Simulation summary

DFT-PBEsol gives Yb2BiTe in R-3m (remark: doubtful) a cell parameter a of 4.331 Å, a c-axis length of 22.24 Å and a mean bond length between the Yb site and its 6 nearest neighbours of 3.112 Å.
DFT-HSE06 predicts that orthorhombic tridymite (SiO2) in C222_1, #20 (-1% biaxial strain parallel to (001)) has a cell parameter a of 4.980 Å, a cell length b of 8.769 Å, a c-axis length of 8.355 Å, a theoretical density of 2.188 g/cm3, an avg. NN distance r_NN of 1.605 Å and a shortest O nearest-neighbour distance of 1.601 Å. Experimentally, SiO2 (C2221) has a = 5.034, b = 8.755, c = 8.212 Å (diffraction, on the paper's own axes). Experimentally, unstrained SiO2 (α-tridymite, C2221) has a density of 2.26 g/cm³ (natural mineral).
DFT-r2SCAN gives tetragonal PbTiO3 in P4mm, #99 (+2% biaxial strain parallel to (110)) a cell parameter a of 3.864 Å, a theoretical density of 7.367 g/cm3, an avg. NN distance r_NN of 1.984 Å, a shortest Pb nearest-neighbour distance of 2.474 Å, a d_max from Pb to its first coordination shell of 2.889 Å and an out-of-plane strain normal to (110) of -0.854 %. Experiment gives unstrained PbTiO3 (P4mm) a density of 7.96 g/cm³. Experiment gives unstrained PbTiO3 (tetragonal perovskite, P4mm) a = 3.897 Å (ceramic, X-ray diffraction).
DFT-HSE06 predicts that orthorhombic BeZnS2 in Pmc2_1, #26 has a cell parameter a of 3.604 Å, a cell length b of 6.318 Å, a c-axis length of 5.962 Å, a theoretical density of 3.389 g/cm3 and an avg. NN distance r_NN of 2.167 Å.
DFT-r2SCAN gives monoclinic BaSr2Tl3S3Cl3 in Cm, #8 (+1% biaxial strain parallel to (001)) a cell parameter a of 7.622 Å, a cell length b of 13.20 Å, a c-axis length of 8.198 Å, a theoretical density of 4.779 g/cm3, an avg. NN distance r_NN of 2.999 Å and a shortest Sr nearest-neighbour distance of 2.953 Å.
DFT-PBEsol predicts that FeBe3 in P4/mmm (+0.8% uniaxial strain along [110]) (remark: not the ground state) has a cell parameter a of 3.200 Å, a c-axis length of 3.234 Å, a theoretical density of 4.156 g/cm3, an avg. NN distance r_NN of 2.256 Å, a shortest Fe nearest-neighbour distance of 2.256 Å and a d_max from Fe to its first coordination shell of 2.275 Å.
DFT-r2SCAN predicts that hexagonal Nb4AuAlC2 in P-6m2, #187 has a cell parameter a of 3.145 Å, a c-axis length of 13.82 Å, a theoretical density of 8.689 g/cm3 and an avg. NN distance r_NN of 2.355 Å.
DFT-r2SCAN predicts that VPd7 in I4/mmm (+1% uniaxial strain along [110]) has a cell parameter a of 3.925 Å, a c-axis length of 15.23 Å, a theoretical density of 11.27 g/cm3, an avg. NN distance r_NN of 2.692 Å, a shortest V nearest-neighbour distance of 2.669 Å and a d_max from V to its first coordination shell of 2.789 Å.